Simulation summary

1. Cd2RaP2 in P-3m1: SCAN0 computed lowest direct band-gap energy E_dir 2.021 eV
2. Ga4In2TeS3Se2 in Cm, under +1.5% shear between [010] and [001]: PBEsol+D3(BJ) computed lowest direct band-gap energy E_dir 1.187 eV
3. La2Se2HF in P-6m2: rSCAN computed lowest direct band-gap energy E_dir 2.457 eV
4. Pb2Mg2SSe3 in P4mm, +3% biaxial strain in the (110) plane, other dimensions held: HSE06 computed lowest direct band-gap energy E_dir 1.716 eV, strain energy Es 12.74 meV/atom, average in-plane stress (tensile positive) 2.373 GPa
5. uzonite (As4S5): GW (G0W0@r2SCAN) computed lowest direct band-gap energy E_dir 3.436 eV
6. PtSn2S6 in C2/m: r2SCAN+D3(BJ) computed lowest direct band-gap energy E_dir 1.756 eV
7. Bi2SbGaS6 in R3m: MVS computed lowest direct band-gap energy E_dir 1.112 eV
8. BiAsTe3 in C2/m: HSE06+D3(BJ) computed lowest direct band-gap energy E_dir 0.225 eV
9. corundum-type Ga2O3, under +6.75% shear between [11-20] and [1-100]: PBEsol computed lowest direct band-gap energy E_dir 2.777 eV; vs measured: unstrained Ga2O3 (corundum, R-3c): smallest direct gap = 5.32 eV
10. CaSeO4 in I41/a: HSE06@PBE computed lowest direct band-gap energy E_dir 5.699 eV
11. MgB4 in Pnma: HSE06 computed lowest direct band-gap energy E_dir 1.155 eV, hole effective mass (harmonic mean over directions) 0.274 mₑ
12. GeSi11 in P31m: HSE06 computed lowest direct band-gap energy E_dir 1.425 eV
13. Al4CO4 in Cmc21, under biaxial strain of +2% in the (001) plane, other dimensions fixed: HSE06 computed lowest direct band-gap energy E_dir 5.046 eV, average in-plane stress (tensile positive) 6.370 GPa
14. Ta2MgBa3O9 in P-3m1, at p = 3 GPa: r2SCAN computed lowest direct band-gap energy E_dir 4.064 eV
15. C12H12Te4 in C2/m, at 4.5 GPa: HISS+SOC computed lowest direct band-gap energy E_dir 0.871 eV
16. C28H20N2O2S2 in P21/c, at 1 GPa: DD-r2SCANH computed lowest direct band-gap energy E_dir 2.675 eV
17. β-PbO in Pbcm, +1.2% biaxial strain in the (100) plane: HSE06 computed lowest direct band-gap energy E_dir 3.249 eV; vs measured: unstrained PbO (P4/nmm): smallest direct gap = 2.84 eV (300 K, optical absorption)
18. Ta2O5 in Pbam, -1% strain applied along the [100] axis: HSE06@PBE computed lowest direct band-gap energy E_dir 4.878 eV; vs measured: unstrained Ta2O5 (Amm2): band gap = 4.0 eV (powder, diffuse reflectance)
19. SeF6 in Im-3m, at p = 6 GPa: evGW0@r2SCAN computed lowest direct band-gap energy E_dir 10.64 eV
20. HfSn4S4Se6 in P3m1, +2% biaxial strain in the (0001) plane: GW (G0W0@PBE) computed lowest direct band-gap energy E_dir 1.613 eV, median energy of optical transitions 5.187 eV
21. MgC2 in P42/mnm, (110) biaxial strain, ε = -0.75%: HSE06 computed lowest direct band-gap energy E_dir 3.961 eV, strain energy Es 1.001 meV/atom, average in-plane stress (tensile positive) -1.599 GPa
22. CaRb2Br4 in I4/mmm: HSE06 computed lowest direct band-gap energy E_dir 5.386 eV, hole effective mass (harmonic mean over directions) 2.064 mₑ
23. ordered Ti0.75Zr0.25O2 in P-42m: HSE06 computed lowest direct band-gap energy E_dir 4.164 eV
24. Al2Ga3InN6 in C222, (001) biaxial strain, ε = -2%: evGW0@PBEsol computed lowest direct band-gap energy E_dir 3.061 eV
25. C12H18Cd2Cl4N6Te2 in P-1: HSE06+D3(BJ) computed lowest direct band-gap energy E_dir 2.792 eV, G_Hill 4.98 GPa, VRH Young's modulus 13.22 GPa, νH 0.326
26. C3S2 in Cmce, under +3% shear between [100] and [010]: PBE0 computed lowest direct band-gap energy E_dir 3.627 eV
27. K4Cd4As2BiSb in I4mm, (110) biaxial strain, ε = -2.4%: HSEsol computed lowest direct band-gap energy E_dir 0.473 eV
28. B4SbAsP2 in Pm: GLLB-SC computed lowest direct band-gap energy E_dir 0.856 eV
29. CrF6 in R-3: r2SCAN50 computed lowest direct band-gap energy E_dir 6.198 eV
30. InCl3, atomically thin sheet, with the lattice vectors of InBr3: r2SCAN computed lowest direct band-gap energy E_dir 4.181 eV
31. BaNiF6 in R-3m, +4.5% biaxial strain in the (0001) plane, other dimensions held: r2SCAN computed lowest direct band-gap energy E_dir 2.127 eV
32. GeSb4S7 in P-3m1: TASK computed lowest direct band-gap energy E_dir 0.950 eV